Computed values

- C3 Ga1 Ta4 (0001) (space group No. 156): r2SCAN surface energy per unit area 2.34 J/m^2
- In1 Na1 Te2 (space group No. 140): an optimally tuned hybrid with spin-orbit coupling theoretical electronic band gap 1.57 eV
- Hf1 Li2 Ni1 O4 (space group No. 119): r2SCAN calculated density 6.94 g cm⁻³, ΔE vs. competing phases 12 meV atom⁻¹, E_coh 5.73 eV per atom
- LuAlO3 (space group C2/m): HSE06 theoretical electronic band gap 5.65 eV
- Ba6 Pb1 Sn2 (space group No. 189): r2SCAN+rVV10 B0 24 GPa
- Be1 Mg1 O2 (space group No. 36): HSE06 atomic volume 8.5 Å3/atom
- Al1 Co1 Ni1 O4 (space group No. 13): r2SCAN+U magnetic moment per atom 0.00 Bohr magnetons per atom
- Fe2TaIn (space group Fm-3m): r2SCAN atomic volume 15.0 Å3/atom
- Mo2 O6 Ti1 V1 (space group No. 146): r2SCAN+U+rVV10 energy advantage of parallel spin alignment over the best alternative arrangement -214 meV per magnetic atom
- Pd1 S1 Se1 (space group No. 29): r2SCAN+rVV10 calculated density 5.87 g cm⁻³, ΔE vs. competing phases 16 meV atom⁻¹, E_coh 3.72 eV per atom
- Sn2TaO2F5 (space group P-1): r2SCAN+rVV10 atomic volume 15.7 Å3/atom
- Co1 Cs2 O4 Zn1 (space group No. 36): r2SCAN calculated density 4.88 g cm⁻³, ΔE vs. competing phases 37 meV atom⁻¹, E_coh 3.84 eV per atom
- Ca1 Li1 N1 (space group No. 62): HSE06 theoretical smallest direct gap 2.44 eV
- O3 Pb1 Rb2 (space group No. 36), start: r²SCAN: GW (G0W0@r2SCAN) theoretical electronic band gap 3.33 eV
- Au3 Sr7 (space group No. 186): PBE calculated density 5.15 g cm⁻³, ΔE vs. competing phases -5 meV atom⁻¹, E_coh 2.58 eV per atom, N(EF) 0.72 per eV per atom
- Co4 Cu3 O12 (space group No. 204): PBE rigidity modulus 91 GPa, elastic modulus (E) 228 GPa
- K3Cu3MnF12 (space group C2/c): a study of an altermagnet's splitting in HSE06 (with r2SCAN's k-mesh correction) (remark: from a coarse k-mesh) average altermagnetic splitting ⟨ΔE⟩ from HSE06 0.078 eV
- B1 O3 Tl3 (space group No. 189): HSE06 theoretical electronic band gap 1.78 eV
- Li1 O6 Os1 W1 (space group No. 150): r2SCAN energy advantage of parallel spin alignment over the best alternative arrangement -204 meV per magnetic atom
- As1 Ca5 Sb3 (space group No. 193): r2SCAN calculated density 4.03 g cm⁻³, ΔE vs. competing phases 72 meV atom⁻¹, E_coh 3.48 eV per atom, N(EF) 0.45 per eV per atom
- Cs2NiPdF8 (space group P4/mmm): r2SCAN+U atomic volume 17.1 Å3/atom
- Bi1 Na2 Pt1 (space group No. 194): r2SCAN formation energy per atom -0.34 eV per atom
- Pd1 S2 (space group No. 9): r2SCAN+rVV10 atomic volume 19.6 Å3/atom [lab value: Pd1 S2 (Pbca): volume = 18.99 Å³/atom (diffraction)]
- Ag2 F4 Li1 (space group No. 121): r2SCAN maximum local magnetic moment 0.32 μ_B, μ0M 0.00 T, energy advantage of parallel spin alignment over the best alternative arrangement -15 meV per magnetic atom
- B6 Sc1 W2 (space group No. 166): PBE calculated density 9.73 g cm⁻³, ΔE vs. competing phases 9 meV atom⁻¹, E_coh 6.99 eV per atom, N(EF) 0.32 per eV per atom
- Na2RhTeO6 (space group R3): r2SCAN (remark: the magnetic order is undecided) magnetic moment per atom 0.10 Bohr magnetons per atom
- hexagonal Bi2Ge2Te5 (space group P-3m1): HSE06 with spin-orbit coupling offset of the lowest direct bandgap above the fundamental bandgap (HSE06 hybrid functional with spin–orbit interaction) 0.00 eV, SOC-induced band gap narrowing (HSE06) 0.84 eV
- F6 K2 Sc1 Tl1 (space group No. 216): DD-r2SCANH with spin-orbit coupling bandgap difference (lowest direct − fundamental, DD-r2SCANH) 0.00 eV
- HoSeF (space group Pnma): r2SCAN+rVV10 B0 86 GPa
- Ba1 Cu1 N1 (space group No. 15): r2SCAN calculated density 5.76 g cm⁻³, ΔE vs. competing phases -40 meV atom⁻¹, E_coh 4.06 eV per atom, N(EF) 0.02 per eV per atom
- Mn1 O6 Pa2 (space group No. 71): r2SCAN+U maximum local magnetic moment 4.43 μ_B, μ0M 0.00 T, energy advantage of parallel spin alignment over the best alternative arrangement -2.9 meV per magnetic atom
- YNi2Cu3 (space group P6/mmm): r2SCAN calculated density 7.91 g cm⁻³, ΔE vs. competing phases -2 meV atom⁻¹, E_coh 4.43 eV per atom, N(EF) 0.35 per eV per atom